DFT results

PtRe3 (Pm-3m), cell parameters taken from Mn3Pt | r²SCAN | density of states N(E) averaged over approximately E_F ± 0.2 eV: 0.834 states/eV per atom | average band velocity magnitude at E_F: 4.880 10⁵ m/s
χ-Co3W, (0001) plane strained biaxially by +2.4%, remaining dimensions unchanged | r²SCAN (remark: doubtful) | elastic strain energy: 26.64 meV/atom | average of the two in-plane principal stresses (tension taken as positive): 14.86 GPa
Ca2NiPdO6 (R3) | HSE | calculated band-gap energy: 2.74 eV
wolframite-type MoNiO4 (P2/c) | HSE | calculated band-gap energy: 3.10 eV; vs measured: band gap 1.7 eV (polycrystal, 295 K, optical reflectance edge)